Task: estimate the PBEsol result for a sheet of VSnSe4 (+1% uniaxial strain in its plane, at right angles to a shortest lattice vector).
Answer: in-plane strain perpendicular to the loading direction -0.226 %

Q: What does PBE give for Re3B (Cmcm)?
A: The first-shell Re bond distance (max.) is 2.250 Å.

Task: estimate the PBE+D3(BJ) result for ReWS<sub>4</sub> (P-6m2, #187).
Answer: E<sub>f</sub> -0.65 eV/atom

Q: What does PET-OMat-S (machine-learned potential) give for CdPb<sub>2</sub>SeTe<sub>2</sub> (P-3m1, #164)?
A: The E<sub>f</sub> is -0.42 eV/atom.

Task: estimate the vdW-DF-C09 result for WTaSe2Te2 (P-6m2) (+1.6% uniaxial strain along [1-100]).
Answer: DOS within ~0.2 eV of E<sub>F</sub> 0.547 states/eV per atom

Q: What does SevenNet-l3i5 (machine-learned potential) give for Sn<sub>3</sub>SrBa<sub>2</sub>O<sub>9</sub> (P-3m1, #164)?
A: The minimum optical phonon frequency ω<sub>min</sub> at the Γ point (imaginary modes negative) is -90.98 cm^-1.

Task: estimate the PBEsol result for 4H-germanium ((0001) in-plane biaxial strain of +1.5%).
Answer: unit cell dimension a 4.062 Å, lattice constant c 13.05 Å, crystal density 5.175 g/cm^3, average nearest-neighbour interatomic distance 2.465 Å, shortest Ge–neighbor distance in the first coordination shell 2.453 Å and first-shell Ge bond distance (max.) 2.479 Å
In experiments on unstrained Ge (4-layer polytype, P63/mmc), a = 3.99, c = 13.107 Å (powder X-ray diffraction refinement). In experiments on unstrained Ge (phase not stated), the density is 5.33 g/cm³ (77 K).

Task: estimate the LDA result for YCl3 (R-3) (at 1 GPa).
Answer: harmonic mean of the directional hole effective masses 0.954 m_0

Q: What does PBEsol give for WTaO<sub>4</sub> (Cmmm, #65) (remark: doubtful: it includes the strain energy of another functional's geometry)?
A: The E<sub>f</sub> is -2.26 eV/atom.

Task: estimate the PET-MAD-S 1.6 (machine-learned potential) result for CaCdMg<sub>2</sub>S<sub>4</sub> (Cm, #8).
Answer: polycrystalline shear modulus in the Voigt-Reuss-Hill approximation 13.75 GPa, Young's modulus (Voigt–Reuss–Hill average) 37.97 GPa, Voigt-Reuss-Hill Poisson ratio ν<sub>VRH</sub> 0.381, longitudinal sound speed in the polycrystalline material 5.145 km/s, isotropic aggregate V<sub>S</sub> 2.257 km/s and Debye temperature (elastic) 258.3 K

Task: estimate the PBE result for a sheet of HfSn2S6.
Answer: E<sub>f</sub> -0.75 eV/atom

Task: estimate the PBEsol+D3(BJ) result for ordered Ga<sub>1.5</sub>Al<sub>0.5</sub>NP (Cmm2, #35) ((001) in-plane biaxial strain of +3.6%).
Answer: strain energy per atom 19.57 meV/atom and average in-plane normal stress (+ tensile, − compressive) 5.505 GPa